Q: What does PBE+D3 give for tetragonal LiGaO2 (P4/mmm) ([001] axis strained uniaxially by +1.6%) (remark: doubtful; without LO-TO splitting)?
A: The highest-frequency Γ mode without LO–TO splitting is 658 cm^-1.

Q: What does MACE-MPA-0 (machine-learned potential) give for cubic SnHfO3?
A: The longitudinal sound speed in the polycrystalline material is 5.681 km/s, the transverse sound velocity vt of the polycrystalline aggregate is 2.974 km/s and the Debye temperature ΘD from the average sound velocity is 408.8 K.

Task: estimate the DFT (PBE) result for hexagonal Ni7AuIn4 (P-6m2).
Answer: calculated E_gap 0.00 eV

Q: What does PET-OMat-S (machine-learned potential) give for rhombohedral VNiSi4 (R-3m)?
A: The Voigt–Reuss–Hill shear modulus is 59.47 GPa, the isotropic Young's modulus in the Voigt–Reuss–Hill (VRH) scheme is 155.1 GPa, the elastic constant C11 is 190.1 GPa, the elastic constant C12 is 115.6 GPa, the elastic constant C13 is 83.87 GPa and the elastic constant C33 is 242.8 GPa.

Q: What does DFT (PBEsol) give for TaSiC2 (P3m1)?
A: The mass per unit volume is 7.978 g/cm3, the mean NN distance is 1.956 Å, the unit-cell edge length a is 3.211 Å and the ⟨d⟩ from the Ta site to its 4 NNs is 2.062 Å.

Task: estimate the DFT (PBE) result for rhombohedral InAl2GaO6 (R3) (+1% (0001) biaxial strain) (remark: without LO-TO splitting).
Answer: highest-frequency Γ mode without LO–TO splitting 657 cm^-1

Task: estimate the DFT (PBE) result for hexagonal Ga2PCl (P-6m2).
Answer: directional harmonic mean hole mass ⟨1/mh*⟩⁻¹ 1.030 mₑ

Q: What does MS2 give for Cd3SnS4 (Pm-3m)?
A: The near-Fermi-level density of states (DOS, window half-width ≈ 0.2 eV) is 0.144 states/eV per atom.

Task: estimate the PET-OMAD-S (machine-learned potential) result for tetragonal Hf4CN3 (I4/mmm).
Answer: volume per atom 11.6 Å³/atom

Task: estimate the PBE+D3(BJ) result for hexagonal WMoS2Se2 (P-6m2) (+3% (0001) biaxial strain, out-of-plane dimension fixed).
Answer: mean NN distance 2.491 Å, minimum first-shell coordination distance d_min of Mo 2.440 Å and first-shell Mo bond distance (max.) 2.440 Å

Task: estimate the LAK result for tetragonal Hf2TiMoN4 (P4mm) (remark: doubtful: it includes the strain energy of another functional's geometry).
Answer: enthalpy of formation -1.40 eV/atom

Q: What does DFT-LDA give for HfZrO4 (P-4m2) (at 3 GPa)?
A: The average electron effective mass is 0.75 mₑ.

Q: What does DFT-LDA give for trigonal SnPtSe4 (P-3m1)?
A: The near-Fermi-level density of states (DOS, window half-width ≈ 0.2 eV) is 0.182 states/eV per atom.

Q: What does DFT (PBEsol) give for tetragonal VTaO4 (I-4m2) (-3% (110) biaxial strain, out-of-plane dimension fixed)?
A: The total magnetic moment per atom is 0.31 μB/atom.

Task: estimate the DFT (r2SCAN) result for orthorhombic VNbO4 (Cmmm) (+1% (001) biaxial strain).
Answer: total magnetic moment per atom 0.33 μB/atom

Q: What does vdW-DF-cx give for MgCd4Se5 (I-4m2)?
A: The volume per atom is 28.4 Å³/atom.

Task: estimate the DFT (PBE) result for Mg5Zn2O7 (C2/m).
Answer: enthalpy of formation -2.32 eV/atom

Task: estimate the rev-vdW-DF2 result for SnPbI4 (P2/m).
Answer: unit-cell edge length a 7.039 Å, b 4.539 Å, lattice parameter c 7.863 Å, mass per unit volume 5.509 g/cm3, mean NN distance 3.216 Å and conventional-cell β 90.01 °

Q: What does GFN1-xTB (tight binding) give for hexagonal diamond Si (P63/mmc)?
A: The volume per atom is 22.0 Å³/atom.
In the lab, Si (Fd-3m) shows a volume of 20.02 Å³/atom (diffraction).

Task: estimate the DFT-LDA result for NaGe5 (P-421m) (-2% uniaxial strain along [110]).
Answer: volume per atom 19.8 Å³/atom

Task: estimate the DFT (r2SCAN) result for rhombohedral SnHfGe2 (R3m).
Answer: enthalpy of formation 0.21 eV/atom

Task: estimate the PET-OMat-S (machine-learned potential) result for trigonal ZrNb4TaN6 (P3m1).
Answer: enthalpy of formation -1.07 eV/atom

Q: What does DFT (PBE) give for alpha-NaMnO2 (remark: not the ground state)?
A: The ⟨d⟩ from the Mn site to its 4 NNs is 1.935 Å.

Q: What does DFT (PBEsol) give for TaVO5 (P2/m) (at 15 GPa)?
A: The directional harmonic mean hole mass ⟨1/mh*⟩⁻¹ is 2.147 mₑ.

Q: What does DFT (PBE) give for orthorhombic TaNb2C3 (Immm)?
A: The volume per atom is 11.3 Å³/atom.

Q: What does LAK give for Ag3AuCu2Sn2 (Amm2) (at 5 GPa)?
A: The near-Fermi-level density of states (DOS, window half-width ≈ 0.2 eV) is 0.261 states/eV per atom.

Q: What does SevenNet-0 (machine-learned potential) give for YHfZr3AlN2 (P3m1)?
A: The bulk modulus B is 125 GPa.

Q: What does DFT (PBE) give for hexagonal ZrRuC (P-62m) (+1.2% (11-20) biaxial strain)?
A: The strain along the (11-20) plane normal is -0.890 %.

Q: What does DFT (PBE) give for MgZn2O3 (P63mc)?
A: The enthalpy of formation is -1.82 eV/atom.

Q: What does PBE+U give for MgGd3Co8 (R3m)?
A: The unit-cell edge length a is 5.049 Å and the lattice parameter c is 24.83 Å.

Task: estimate the HSE06@PBE result for orthorhombic TaSbO5 (Cmcm) (at a pressure of 6 GPa).
Answer: calculated E_gap 3.90 eV

Q: What does DFT (PBEsol) give for orthorhombic MgCoO2 (Pmn21) (-1% (010) biaxial strain)?
A: The unit-cell edge length a is 3.197 Å, the b is 5.674 Å, the lattice parameter c is 5.056 Å, the mass per unit volume is 4.172 g/cm3, the mean NN distance is 1.946 Å and the minimum first-shell coordination distance d_min of O is 1.942 Å.